GaVTa in No. 74 by MACE-MPA-0 (machine-learned potential) => volume 15.3 Å³ per atom
titanium orthosilicate in No. 13 by rVV10 => m_e* 1.62 mₑ
Mo₃Ti₃Ge₂Si in No. 189, uniaxial [0001] strain of -1% by HSE06 (remark: without LO-TO splitting) => top zone-centre optical mode 454 cm^-1
hcp Cd in P63/mmc, -2.25% uniaxial strain along [11-20], other dimensions held by HSE06 => lowest zone-center optical phonon frequency (negative if imaginary) 41.84 cm^-1
ordered Pb₂AsCl₀.₅Br₀.₅ in No. 10 by PBEsol => bulk modulus B_0 43 GPa
ordered Ga₀.₂₅Al₀.₇₅N in No. 115, (100)-plane biaxial strain: +2% by HSE06 => computed min. direct gap 4.341 eV; vs expt.: Ga0.25Al0.75N (alloy, wurtzite, P63mc): band gap 5.25 eV (film, 300 K, deep-UV photoluminescence)
ScAlGa in I4/mmm by PBEsol => elastic tensor component C33 200.4 GPa, elastic tensor component C44 32.10 GPa, unscreened plasma energy averaged over polarisation directions 4.277 eV, Drude ħω_p (ab-plane component) 4.388 eV, bare c-axis plasma frequency ω_p,c 4.044 eV, direction-averaged ρλ 14.14 10⁻¹⁶ Ω m²
HgAg₂GeS₄ in No. 121 by TASK => computed E_gap 1.08 eV
ordered Mg₀.₂₅Cd₀.₇₅Se₀.₅Te₀.₅ in No. 35 by r²SCAN => hole effective mass (harmonic mean over directions) 0.304 mₑ
Sc₂YS₃ in No. 164 by WC+SOC => DOS near E_F (about ±0.2 eV) 0.505 states/eV per atom
PtNa₂I₆ in No. 148, uniaxial [112̄0] strain of -3% by rVV10 => volume 34.7 Å³ per atom
RhIrLa in No. 74 by LDA => DOS near E_F (about ±0.2 eV) 0.520 states/eV per atom
cubic diamond (carbon), (110)-plane biaxial strain: +1.2% by PBEsol => lowest zone-center optical phonon frequency (negative if imaginary) 1264 cm^-1, κ_l,avg (300 K) 2127 W/m·K, lattice thermal conductivity (κ_xx + κ_yy + κ_zz)/3 at room temperature with one isotope per element 2971 W/m·K; vs expt.: unstrained C (Fd-3m): thermal conductivity 2400 W/(m K) (single crystal, 295 K)
Zr₄N₃ in No. 65 by vdW-DF2 => DOS near E_F (about ±0.2 eV) 0.468 states/eV per atom
As₄SeS₃Br₄ in No. 8 by PET-OMat-S+D3(BJ) (machine-learned potential) (remark: doubtful: the cell and its end members may not have kept one structure) => formation energy referenced to the P21/m phases of AsSeBr and AsSBr 1.369 meV per atom
Ga₂BaB₂O₇ in No. 155 by HSE06 => density 3.624 g/cm3, mean nearest-neighbor separation 1.575 Å, cell parameter a 5.028 Å, lattice constant c 25.77 Å, average distance from the Ba site to its 6 nearest neighbors 2.704 Å
Al₆Cu₂RhPt₃ in No. 107, (001)-plane biaxial strain: -2% by r²SCAN => volume 13.6 Å³ per atom
L12 tantalum trialuminide by PET-OMAD-S (machine-learned potential) => bulk modulus B_0 121 GPa
AuCa₂ in No. 64, uniaxial [100] strain of +0.5% by HSE06 => computed E_gap 0.00 eV
FrRb3I4 in Cmmm by HSE06 => computed E_gap 4.69 eV
In₃Zr in No. 69 by PBEsol => volume 21.8 Å³ per atom
SnCuPd₂ in No. 139, (010)-plane biaxial strain: -4.5% by TM => DOS near E_F (about ±0.2 eV) 0.325 states/eV per atom, avg. Fermi velocity v_F 9.359 10⁵ m/s, strain-induced change in total energy 32.86 meV per atom, average in-plane stress (tensile positive) -7.363 GPa
Hf3GeO8 in Pmmm by PET-OMAD-S (machine-learned potential) (remark: without LO-TO splitting) => top zone-centre optical mode 834 cm^-1
TiZrHfS₆ in No. 8, uniaxial [010] strain of -1.2% by PET-OMAD-S+D3(BJ) (machine-learned potential) => lowest zone-center optical phonon frequency (negative if imaginary) 62.13 cm^-1